CsUAuTe<sub>3</sub> (space group Cmcm), (110) surface, slab thickness = 4.2 Å; DFT-LDA; ionization energy 3.87 eV
SrIrCoO<sub>6</sub> (space group P312), (11-20) surface, slab thickness = 5.1 Å; hybrid DFT (HSE06); ionization energy 7.28 eV
GaAl<sub>3</sub>AsSb<sub>3</sub> (space group P3m1), (11-20) surface, slab thickness = 10.7 Å; hybrid DFT (HSE06); ionization energy 5.35 eV
BaCoO<sub>2</sub> (space group P3<sub>1</sub>21), (10-10) surface, slab thickness = 11.5 Å; hybrid DFT (HSE06); ionization energy 4.09 eV
TaAsO5, (100) film, about 10 Å thick (on the ordered crystal's own axes), with S for the outermost O; DFT-LDA; ionization energy 6.39 eV
Cs2BaI4 (space group C2/m), (010) surface, 7.6 Å film; DFT (r2SCAN); ionization energy 5.46 eV
Sb<sub>6</sub>S<sub>3</sub>Se<sub>2</sub>Te<sub>4</sub> (space group Cm), 2D sheet, 2 ML; PBEsol+D3(BJ) (remark: doubtful); ionization energy 4.76 eV
Y4N2Te3 (space group C2/m), (010) surface, 8.1 Å film; DFT (PBEsol); ionization energy 4.20 eV
BaBi2O6 (space group P-31m), (11-20) surface, 11.2 Å film; r2SCAN+D4; ionization energy 7.25 eV
ScInS<sub>2</sub>, (11-20) thin film, ca. 7 Å thick, in the ordered crystal's own setting, outermost S sites occupied by Te; hybrid DFT (HSE06); ionization energy 4.97 eV
CdHg4S5 (space group Cm), (010) surface, 8.3 Å film; HSEsol; ionization energy 6.20 eV
CsRbHCl (space group R3m), (11-20) surface, slab thickness = 9.1 Å; HSE12s; ionization energy 4.24 eV
NaInSe<sub>2</sub> (space group R-3m), (11-20) surface, slab thickness = 9.9 Å; PBE0@PBE; ionization energy 5.94 eV
BaSn<sub>5</sub>Te<sub>6</sub> (space group C2/m), (010) surface, slab thickness = 13.6 Å; DFT (r2SCAN); ionization energy 4.93 eV
CoPTe (space group P2<sub>1</sub>/c), (100) surface, slab thickness = 11.5 Å; DFT (r2SCAN); ionization energy 4.84 eV
CsTlZn<sub>2</sub>Sb<sub>2</sub> (space group P-3m1), (11-20) surface, slab thickness = 11.3 Å; HISS; ionization energy 3.95 eV
Hf<sub>2</sub>TiS<sub>4</sub>Se<sub>2</sub>, point defect Se<sub>S</sub><sup>0</sup> (next to 2 Hf and 1 Ti) in a sheet, 27-atom supercell; DFT (PBEsol); ionization energy 5.62 eV
calcium silicon nitride (CaSiN<sub>2</sub>) (space group I-42d), (110) surface, slab thickness = 5.5 Å; MS1; ionization energy 4.16 eV
GaAl4P4As (space group Cm), (010) surface, 3.9 Å film; DFT (PBEsol); ionization energy 5.85 eV
Ge2O3, Se substituting for O in a sheet, 1 in 18; HSEsol (remark: doubtful); ionization energy 6.36 eV
CaCuBi (space group F-43m), (110) surface, slab thickness = 7.0 Å; DFT (PBEsol); ionization energy 3.92 eV
zinc telluride (ZnTe) (space group P6<sub>4</sub>22), (11-20) surface, slab thickness = 9.2 Å; DFT (PBEsol); ionization energy 4.66 eV; vs expt.: ZnTe (phase not stated): ionisation energy 5.76 eV (photothreshold)
tetragonal bismuth(III) oxybromide (space group P4/nmm), 2D sheet, number of layers: 1; rev-vdW-DF2; ionization energy 7.46 eV; vs expt.: BiOBr (P4/nmm): ionisation energy 5.94 eV (as-prepared powder, UPS)
orthorhombic LuFeO3 (space group Pnma), (100) surface, 8.3 Å film; HSE12s; ionization energy 6.59 eV
Ba<sub>2</sub>Se<sub>3</sub> (space group P-1), (010) surface, slab thickness = 19.6 Å; hybrid DFT (HSE06); ionization energy 3.89 eV
Hg<sub>2</sub>ZnS<sub>3</sub> (space group Cmc2<sub>1</sub>), (010) surface, slab thickness = 7.0 Å; DFT (r2SCAN); ionization energy 5.88 eV
BeZnS<sub>2</sub> (space group Pna2<sub>1</sub>), (100) surface, slab thickness = 12.4 Å; HISS; ionization energy 7.26 eV
K<sub>2</sub>TiBr<sub>4</sub>I<sub>2</sub> (space group C2/m), (001) surface, slab thickness = 12.5 Å; rev-vdW-DF2; ionization energy 6.14 eV
Mg<sub>2</sub>HfO<sub>4</sub> (space group C2/m), (100) surface, slab thickness = 10.6 Å; rev-vdW-DF2; ionization energy 6.53 eV
hexagonal YH<sub>3</sub>O<sub>3</sub>, (0001) surface, slab thickness = 8.7 Å; SCAN; ionization energy 5.64 eV
3R-tungsten(IV) sulfide (space group R3m), 2D sheet, 2 ML; HSE06+D3(BJ) (remark: doubtful); ionization energy 5.72 eV; vs expt.: WS2 (R3m): ionisation energy 5.74 eV (film, 1 layer)
WSTe (space group F-43m), (001) surface, slab thickness = 5.1 Å; hybrid DFT (HSE06); ionization energy 5.05 eV